Simulation summary

BaGa2H2 in P-3m1 by vdW-DF-cx → volume 17.1 Å³ per atom [experiment: volume 17.40 Å³/atom (diffraction)]
SiC in P63/mmc by GFN1-xTB (tight binding) → energy relative to the R3m structure 851.0 meV/atom
cubic C (carbon) in Fd-3m, no. 227 by DFT-PBE → bulk modulus 436 GPa [experiment: bulk modulus 442 GPa (cubic, 298 K)]
cubic hafnium(IV) oxide by MS2 → calculated band gap 3.92 eV [experiment: HfO2 (phase not stated): band gap 5.6 eV (approximate, gate dielectric)]